Bi4Se7S (space group Cm), -2.4% uniaxial strain along [010] | EV93 | calculated minimum vertical band gap 0.996 eV
BeCuGaS3 (space group Cc, no. 9) | HSE06 | calculated minimum vertical band gap 2.978 eV
Ca2TiO4 (space group I4/mmm, no. 139) | HSE06 | calculated minimum vertical band gap 3.798 eV | hole eff. mass (directional harmonic avg.) 1.317 m_e
KH2PO3Se (space group Cm, no. 8) | PBEsol | calculated minimum vertical band gap 3.927 eV
KNa2PO4 (space group I-42m, no. 121) | HSE06 | calculated minimum vertical band gap 6.430 eV
C6H3Cl3 (space group C2/c) | HSEsol | calculated minimum vertical band gap 4.795 eV | hole eff. mass (directional harmonic avg.) 2.051 m_e
Zr3TiSe8 (space group Cmmm), -1.5% uniaxial strain along [010] | HSE06 | calculated minimum vertical band gap 0.510 eV | ΔE vs. the undeformed cell 2.559 meV/atom | longitudinal stress in uniaxial tension (+) or compression (−) -2.056 GPa
Li2HgSnS2Te2 (space group C2, no. 5) | LDA | calculated minimum vertical band gap 0.962 eV
LiTaO2 (space group R3m, no. 160) | r2SCAN | calculated minimum vertical band gap 2.041 eV
YZrNO2 (space group I212121, no. 24), at 12 GPa | DD-PBE0 | calculated minimum vertical band gap 4.049 eV
HfPt2Se5Te (space group P3m1), +1.5% biaxial strain in the (0001) plane, other dimensions held | HSE06 | calculated minimum vertical band gap 1.113 eV
CsKI2O6 (space group Pm), +1.5% biaxial strain in the (001) plane | HSE06 | calculated minimum vertical band gap 4.370 eV | ΔE vs. the undeformed cell 0.858 meV/atom | average in-plane stress (σ_xx + σ_yy)/2 (tensile > 0) 0.658 GPa
GeSe2 (space group Fdd2) | HSE06 | calculated minimum vertical band gap 2.628 eV [experiment: GeSe2 (P21/c): band gap = 2.74 eV (at an unstated temperature)]
Mg3Cd4Se7 (space group R3m), on the lattice of Mg3Zn4Se7 | HSE12 | calculated minimum vertical band gap 2.457 eV | hole eff. mass (directional harmonic avg.) 0.436 m_e
BaCu2SiSe4 (space group I222), -0.8% uniaxial strain along [100] | HSE06 | calculated minimum vertical band gap 1.760 eV | ΔE vs. the undeformed cell 0.391 meV/atom | longitudinal stress in uniaxial tension (+) or compression (−) -0.544 GPa [experiment: unstrained BaCu2SiSe4 (P3221): band gap = 2.62 eV (powder)]
Ca6HfS8 (space group Fm-3m) | SOGGA11-X | calculated minimum vertical band gap 5.127 eV
Ga3Al2P4Sb (space group R3m, no. 160) | HSE06 | calculated minimum vertical band gap 0.802 eV
scandium iodide (space group Cmcm, no. 63) | DSH | calculated minimum vertical band gap 3.614 eV
IrBiS (space group P213), -1.2% uniaxial strain along [001] | r2SCAN | calculated minimum vertical band gap 1.328 eV
La2Bi2O4I3Br (space group I4mm, no. 107) | GW (G0W0 from HSE06) | calculated minimum vertical band gap 3.681 eV
ZnHF (space group Pmn21), on the lattice of MgHF | HSE06 | calculated minimum vertical band gap 4.435 eV | median of the energy distribution of optical transitions 8.008 eV
RbScI4O12 (space group C2, no. 5) | HSE06 | calculated minimum vertical band gap 4.996 eV
rhombohedral bismuth ferrite | LC-ωPBE | calculated minimum vertical band gap 8.568 eV | largest local spin magnetic moment μ_spin 4.081 μB [experiment: ordered moment = 4.11 μB (rhombohedrally distorted perovskite, single crystal, for Fe)]
C12H12S4 (space group P21/c, no. 14), at 8 GPa | rVV10 (remark: doubtful: the cell isn't fully relaxed) | calculated minimum vertical band gap 0.748 eV